Calculated properties

Formula, Symmetry, Case, Functional, Remark, Result, observed
GaAlO₃, R3c, uniaxial [0001] strain of -3%, DFT-LDA, -, computed band gap 3.9 eV, "GaAlO3 (alloy, R-3c): band gap 6.45 eV (film, XPS energy-loss onset)"
Mn₃Co, P4/mmm, -, vdW-DF-C09, doubtful, net moment 1.4 μB per atom, -
TiPtSe₄, P3̄m1, +2% biaxial strain parallel to (0001), rev-vdW-DF2, -, strain normal to the (0001) plane -2.000 %, -
InGa₂P₂As, P3m1, -, PET-MAD-S 1.6 (machine-learned potential), -, bulk modulus 68 GPa, -